WMoTe4 in Cm, No. 8, two-dimensional structure, 2 layers thick | AM05 (remark: doubtful) | ionisation energy: 4.74 eV
SnGeSi in P3m1, (11-20) surface, 8.3 Å film, hydrogen-capped | optB86b-vdW | ionisation energy: 4.62 eV
CoIrCl6, two-dimensional structure | WC | ionisation energy: 6.31 eV
CdI2-type MgI2 in P-3m1, sheet, 2 layers | r²SCAN+D3(BJ) | ionisation energy: 6.71 eV
W2SSe3 in C2/m, sheet, 2 layers | r²SCAN+D3(BJ) | ionisation energy: 5.44 eV
CsI (0 0 1) surface in Fm-3m, No. 225, film thickness 11.4 Å | DFT-PBE | ionisation energy: 5.42 eV; vs lab value: CsI (Pm-3m): ionisation energy 6.4 eV (photoemission threshold)
2H-PbI2 in P-3m1, sheet, 4 layers | r²SCAN+rVV10 | ionisation energy: 6.41 eV
Ga5As4Sb (11-20) surface in R3m, No. 160, film thickness 4.1 Å | DFT-PBE | ionisation energy: 5.13 eV
BiSbSTe2, sheet | HSE06@PBE (remark: doubtful) | ionisation energy: 4.98 eV
HgZnSeTe (11-20) surface in P3m1, No. 156, film thickness 8.6 Å | PBE+D3 | ionisation energy: 5.45 eV
RuTe2, (010) film, about 13 Å thick, with Se for the outermost Te | DFT-PBEsol | ionisation energy: 4.89 eV
W2S3Se, neutral selenium on the sulfur site (Se_S) (site 3 of 3) in a sheet, simulation box of 36 atoms | revPBE (remark: doubtful) | ionisation energy: 5.15 eV
AlBN2 (11-20) surface in R3m, No. 160, film thickness 7.2 Å | DFT-PBE | ionisation energy: 4.83 eV
rhombohedral Sb2Se3 in R-3m, No. 166, two-dimensional structure, layer count 1 | DFT-HSE06 | ionisation energy: 5.73 eV; vs lab value: Sb2Se3 (orthorhombic, Pbnm setting, Pnma): ionisation energy 5.13 eV ((100) face, XPS valence band edge and secondary electron cut-off)
LiAlBr4 (1 0 0) surface in Cmmm, No. 65, film thickness 16.8 Å | HSE06@PBE | ionisation energy: 6.96 eV
β-Ga2O3 in C2/m, (100) surface, 6.0 Å film | DFT-PBEsol | ionisation energy: 7.10 eV
SrF2, film with its surfaces parallel to the (111) planes, approximately 10 Å thick, with H on the outermost F sites | DFT-HSE06 | ionisation energy: 6.44 eV
AgNO2 in Imm2, sheet, 3 layers | rVV10 | ionisation energy: 6.58 eV
Si (0 0 1) surface in C2/m, No. 12, hydrogen-terminated film, 17.3 Å thick | DFT-r2SCAN | ionisation energy: 5.01 eV
orthorhombic SnSe in Pnma, No. 62, two-dimensional structure, 3 layers thick | DFT-PBE | ionisation energy: 4.54 eV; vs lab value: SnSe (orthorhombic (GeS-type, Pnma)): ionisation energy 4.92 eV ((100) face, XPS secondary cut-off)
tetragonal scheelite BiVO4 (0 0 1) surface, film thickness 8.7 Å | DFT-r2SCAN | ionisation energy: 7.43 eV
monoclinic Ag2Te (0 0 1) surface, film thickness 15.5 Å | r²SCAN+D3(BJ) | ionisation energy: 4.32 eV
Cd2MgSe3 (1 0 0) surface in I-4m2, No. 119, film thickness 6.4 Å | HSE06@PBE | ionisation energy: 6.29 eV
GaN, film with its surfaces parallel to the (110) planes, around 10 Å in thickness | DFT-PBEsol | ionisation energy: 5.84 eV